{"compound": "W5Co", "space_group": "Cmmm", "system": "-2.25% uniaxial strain along [100], other dimensions held", "method": "DFT-r2SCAN", "net magnetic moment μ [μB/atom]": 0.35}
{"compound": "Si2S3Se", "space_group": "P-1", "system": "P-1 order with 50% unlike pairs", "method": "DFT (LDA)", "effective mass of electrons [m_0]": 0.89}
{"compound": "Mn5FePt2Ni8", "space_group": "P-1", "method": "DFT (LDA)", "computed VBM–CBM gap [eV]": 0.00}
{"compound": "BAl₄NAs₄", "space_group": "No. 44", "method": "DFT-PBEsol", "volume [Å³ per atom]": 18.4}
{"compound": "TaMo3Se6Te2", "space_group": "P3m1", "method": "rev-vdW-DF2", "net magnetic moment μ [μB/atom]": 0.03}
{"compound": "C₄H₄BI₃N₂", "space_group": "No. 2", "method": "HSE06+D3(BJ)", "effective mass of electrons [m_0]": 3.52}
{"compound": "Sc₂Si₄O₁₁", "space_group": "No. 2", "system": "uniaxial strain ε = -0.8% along [100]", "method": "DSH", "computed lowest direct bandgap [eV]": 8.410}
{"compound": "Lu₂S₂Te", "space_group": "No. 164", "method": "DFT (LDA)", "E_f [eV per atom]": -1.84}
{"compound": "ZnBe4S2Se3", "space_group": "I-4m2", "method": "SevenNet-l3i5 (machine-learned potential)", "lowest optical phonon frequency at Γ (imaginary shown as negative) [cm-1]": 78.64}
{"compound": "Pb3Mg3SSe5", "space_group": "P3m1", "system": "+1.5% shear strain between [0001] and [1-100]", "method": "DFT-HSE06", "computed lowest direct bandgap [eV]": 1.404, "E_strain [meV/atom]": 0.689, "shear stress τ [GPa]": 0.608}
{"compound": "BaSrCo4P8", "space_group": "P4/mmm", "system": "+1% biaxial strain in the (001) plane", "method": "DFT-PBEsol", "volume [Å³ per atom]": 16.9}
{"compound": "SiN₂", "space_group": "No. 205", "system": "biaxially strained by -2.4% in the (001) plane", "method": "mBJ", "effective mass of electrons [m_0]": 0.66}
{"compound": "SnHg₃S₄", "space_group": "No. 215", "method": "r2SCAN+SOC", "effective mass of electrons [m_0]": 0.31}
{"compound": "scandium mononitride", "space_group": "No. 136", "system": "in the GaN lattice", "method": "mTASK", "directional harmonic mean hole mass ⟨1/mh*⟩⁻¹ [m_0]": 1.424}
{"compound": "Rh3Te2", "space_group": "R32", "method": "DFT-PBEsol", "volume [Å³ per atom]": 19.5, "measured": "Rh3Te2 (Cmcm): volume 17.70 Å³/atom (diffraction)"}
{"compound": "SrGaSiH", "space_group": "No. 156", "system": "biaxially strained by -2.4% in the (101̄0) plane", "method": "rev-vdW-DF2", "remark": "doubtful: the gap is so narrow that the bands may be inverted", "directional harmonic mean hole mass ⟨1/mh*⟩⁻¹ [m_0]": 0.534}
{"compound": "InGa₆N₄As₃", "space_group": "No. 160", "system": "biaxially strained by -1% in the (0001) plane", "method": "DFT-HSE06", "computed VBM–CBM gap [eV]": 0.00}
{"compound": "BiGaTe₃", "space_group": "No. 160", "method": "MS-PBEl", "volume [Å³ per atom]": 29.1}
{"compound": "Sr₂MgTe₃", "space_group": "No. 164", "system": "ordered P3m1 structure with 33% unlike-atom pairs", "method": "SevenNet-0 (machine-learned potential)", "volume [Å³ per atom]": 34.0}
{"compound": "LaTiNbO6", "space_group": "P-31c", "method": "DFT-r2SCAN", "computed lowest direct bandgap [eV]": 3.939}
{"compound": "BaLuAgS₃", "space_group": "No. 63", "system": "biaxially strained by -0.5% in the (001) plane", "method": "DFT-r2SCAN", "volume [Å³ per atom]": 23.6}
{"compound": "LaRh₂O₆", "space_group": "No. 162", "method": "PBEsol+DMFT", "largest screened d-shell local moment in the paramagnetic phase [μ_B]": 0.573, "largest instantaneous d-electron local moment [μ_B]": 1.496, "quasi-particle mass in units of the bare band mass": 1.490}
{"compound": "Y5LiIn4", "space_group": "P4/mmm", "method": "DFT-r2SCAN", "volume [Å³ per atom]": 26.2}
{"compound": "ordered Cd₀.₂₅Mg₀.₅Zn₀.₂₅S", "space_group": "No. 156", "system": "ordered P3m1 structure with 10% unlike-atom pairs", "method": "DFT-PBEsol", "computed VBM–CBM gap [eV]": 1.59}